DFT results

compound  symmetry  system  functional  remark  result  experiment
In₂ZnPd₃  P4/mmm, No. 123  -  r²SCAN  -  a-axis length 3.186 Å; lattice constant c 9.620 Å; volumetric mass density 10.45 g/cm^3; average nearest-neighbour interatomic distance 2.743 Å; separation of the closest pair of atoms 2.677 Å  -
Cd₃SeTe₂  Cm, No. 8  Sb on the Te site (site 3 of 4), 1 of 12 replaced  r²SCAN  -  a-axis length 15.10 Å; unit cell dimension b 4.469 Å; lattice constant c 12.95 Å; mean dopant–neighbour distance over the 4 closest atoms 2.768 Å; relative variation of the volume per atom -0.164 %  -
Sn₃S₄Se₂  P3m1, No. 156  -  r²SCAN+D3(BJ)  -  a-axis length 3.714 Å; lattice constant c 18.20 Å  -
CsCl-type MnNi  -  In on the Mn site, 1 of 16 replaced  r²SCAN  -  a-axis length 2.933 Å; mean dopant–neighbour distance over the 8 closest atoms 2.608 Å; relative variation of the volume per atom 1.465 %  -
211 MAX phase AlTi₂C  -  Mo on the Ti site, 1 of 16 replaced  r²SCAN  -  a-axis length 3.052 Å; lattice constant c 13.66 Å; mean dopant–neighbour distance over the 3 closest atoms 2.103 Å; relative variation of the volume per atom -0.658 %  -
Ta₂Zn₃O₈  C2/c, No. 15  Bi on the Zn site (site 1 of 2), 1 of 6 replaced  HSE  -  a-axis length 8.974 Å; unit cell dimension b 8.354 Å; lattice constant c 9.664 Å; mean dopant–neighbour distance over the 4 closest atoms 2.314 Å; relative variation of the volume per atom 5.408 %  -
Sc2AsSb  P4/mmm  Bi substituting for As, 1 in 8  r²SCAN  -  a-axis length 4.048 Å; lattice constant c 5.727 Å; mean dopant–neighbour distance over the 6 closest atoms 2.997 Å; relative variation of the volume per atom 1.669 %  -
ZnPt₄Ca₂Si₃  P-4m2, No. 115  Ga on the Pt site (site 2 of 3), 1 of 16 replaced  r²SCAN  -  a-axis length 4.210 Å; lattice constant c 9.969 Å; mean dopant–neighbour distance over the 4 closest atoms 2.523 Å; relative variation of the volume per atom 0.357 %  -
Mg₂C₃  C2/m, No. 12  Pb on the Mg site, dopant: Pb, 12.5%  HSE  -  a-axis length 4.987 Å; unit cell dimension b 4.803 Å; lattice constant c 5.211 Å; mean dopant–neighbour distance over the 6 closest atoms 2.612 Å; relative variation of the volume per atom 9.460 %  -
Zn₂CdSeTe₂  Cm, No. 8  P on the Te site (next to 2 Cd and 2 Zn), 1 of 12 replaced  r²SCAN  -  a-axis length 14.26 Å; unit cell dimension b 4.235 Å; lattice constant c 6.134 Å; mean dopant–neighbour distance over the 4 closest atoms 2.419 Å; relative variation of the volume per atom -2.069 %  -
Mg2PbSe2Te  Cmc21  -  r²SCAN  -  a-axis length 14.38 Å; unit cell dimension b 7.754 Å; lattice constant c 6.828 Å; volumetric mass density 4.722 g/cm^3; average nearest-neighbour interatomic distance 2.675 Å; average bond length from Pb to its 5 closest atoms 3.205 Å  -
YPtSi  Pnma  Lu substituting for Y, 1 in 8  r²SCAN  -  a-axis length 7.002 Å; unit cell dimension b 4.269 Å; lattice constant c 7.431 Å; mean dopant–neighbour distance over the 16 closest atoms 3.198 Å; relative variation of the volume per atom -0.591 %  -
MnSe  I-4m2  -  r²SCAN  -  a-axis length 4.156 Å; lattice constant c 5.773 Å  -
W₂TaS₆  Cm, No. 8  N on the S site (site 1 of 6), 1 of 30 replaced  r²SCAN+D3(BJ)  -  a-axis length 12.33 Å; unit cell dimension b 3.218 Å; lattice constant c 9.619 Å; mean dopant–neighbour distance over the 3 closest atoms 1.996 Å; relative variation of the volume per atom -0.253 %  -
Ga₂Zr₂Hf  P4/mbm, No. 127  -  r²SCAN  -  a-axis length 7.271 Å; lattice constant c 3.720 Å; volumetric mass density 8.452 g/cm^3; average nearest-neighbour interatomic distance 2.705 Å; average bond length from Hf to its 4 closest atoms 2.878 Å  -
Cr5Al8  R3m  Ge substituting for Al (next to 9 Al and 3 Cr), 1 in 16  r²SCAN  doubtful  a-axis length 13.06 Å; lattice constant c 7.855 Å; mean dopant–neighbour distance over the 12 closest atoms 2.688 Å; relative variation of the volume per atom 0.337 %  -
gamma-Mg₂SiO₄  -  Mn on the Mg site, 1 of 16 replaced  HSE  -  a-axis length 8.081 Å; mean dopant–neighbour distance over the 6 closest atoms 2.130 Å; relative variation of the volume per atom 0.775 %  -
GeSi6  R-3m  Sn substituting for Ge, 1 in 8  r²SCAN  -  a-axis length 3.884 Å; lattice constant c 66.48 Å; mean dopant–neighbour distance over the 4 closest atoms 2.514 Å; relative variation of the volume per atom 0.907 %  -
B1 InN  -  F on the N site, dopant: F, 12.5%  r²SCAN  -  a-axis length 4.753 Å; mean dopant–neighbour distance over the 6 closest atoms 2.458 Å; relative variation of the volume per atom 5.960 %  -
ZnRh₄Hf₂Sc  R-3m, No. 166  -  r²SCAN  -  a-axis length 4.485 Å; lattice constant c 22.06 Å; volumetric mass density 11.39 g/cm^3; average nearest-neighbour interatomic distance 2.711 Å; separation of the closest pair of atoms 2.679 Å  -
ZnNiHfMg  F-43m, No. 216  Cd on the Mg site, 1 of 8 replaced  r²SCAN  -  a-axis length 6.313 Å; mean dopant–neighbour distance over the 8 closest atoms 2.767 Å; relative variation of the volume per atom 0.115 %  -
Al₃Ga₄As₄Sb₃  P1, No. 1  -  r²SCAN  -  a-axis length 4.165 Å; unit cell dimension b 9.281 Å; lattice constant c 10.18 Å  -
Sn₃Al₂Ba₃  P2₁/m, No. 11  -  r²SCAN  -  a-axis length 4.868 Å; unit cell dimension b 16.43 Å; lattice constant c 7.053 Å  -
Cu₃BaO₄  Cmmm, No. 65  Au on the Cu site (site 2 of 2), 1 of 12 replaced  GGA-PBEsol  -  a-axis length 5.531 Å; unit cell dimension b 11.02 Å; lattice constant c 3.913 Å; mean dopant–neighbour distance over the 4 closest atoms 2.010 Å; relative variation of the volume per atom 1.351 %  -
In₆Te₂Se₃S  P3m1, No. 156  Pb on the In site (site 6 of 6), 1 of 18 replaced  r²SCAN+D3(BJ)  -  a-axis length 4.109 Å; lattice constant c 25.67 Å; mean dopant–neighbour distance over the 4 closest atoms 2.963 Å; relative variation of the volume per atom 0.979 %  -
Ta2SnO6  C2/c  Nb substituting for Ta, 1 in 8  HSE  -  a-axis length 17.28 Å; unit cell dimension b 4.862 Å; lattice constant c 5.563 Å; mean dopant–neighbour distance over the 6 closest atoms 2.007 Å; relative variation of the volume per atom -0.096 %  -
Zn₂Sn₃CdO₆  Pm, No. 6  N on the O site (site 3 of 6), 1 of 12 replaced  r²SCAN+D3(BJ)  doubtful: a label or description may not fit the structure that was computed  a-axis length 6.375 Å; unit cell dimension b 3.373 Å; lattice constant c 9.217 Å; mean dopant–neighbour distance over the 4 closest atoms 1.984 Å  -
ordered Sn₀.₂Ge₀.₆Si₀.₂  R3m, No. 160  -  r²SCAN  -  a-axis length 4.104 Å; lattice constant c 50.41 Å  -
ZnAuPd₂  Fm-3m, No. 225  -  r²SCAN  -  a-axis length 6.253 Å; volumetric mass density 12.91 g/cm^3; average nearest-neighbour interatomic distance 2.707 Å; separation of the closest pair of atoms 2.707 Å  -
Mn₅Si₃  P6₃/mcm, No. 193  Sn on the Si site, 1 of 12 replaced  r²SCAN  -  a-axis length 7.033 Å; lattice constant c 4.873 Å; mean dopant–neighbour distance over the 11 closest atoms 2.674 Å; relative variation of the volume per atom 19.54 %  -
perovskite TiLaO₃  Pnma, No. 62  -  r²SCAN  -  a-axis length 5.594 Å; unit cell dimension b 7.902 Å; lattice constant c 5.558 Å  a = 5.633, b = 5.617, c = 7.915 Å (orthorhombic perovskite, 300 K, Pbnm setting, x-ray diffraction, on the paper's own axes)
Ti4Fe5Ga  P4/mmm  -  r²SCAN  -  a-axis length 2.932 Å; lattice constant c 14.48 Å; volumetric mass density 7.208 g/cm^3; average nearest-neighbour interatomic distance 2.509 Å; separation of the closest pair of atoms 2.487 Å  -